Simulation summary

hexagonal delafossite YCuO2, -0.5% biaxial strain in the (0001) plane by DFT-r2SCAN -> a-axis length 3.515 Å, unit cell dimension c 11.37 Å, ρ_calc 5.036 g cm⁻³, mean nearest-neighbour distance 1.926 Å, d_min(O–first shell) 1.809 Å, d_max from O to its first coordination shell 1.809 Å [experimental value: unstrained YCuO2 (P63/mmc): a = 3.522, c = 11.42 Å (powder)]
CdZn3S3Se (Pmm2) by DFT-r2SCAN -> a-axis length 3.931 Å, lattice constant b 3.931 Å, unit cell dimension c 11.24 Å, ρ_calc 4.626 g cm⁻³, mean nearest-neighbour distance 2.385 Å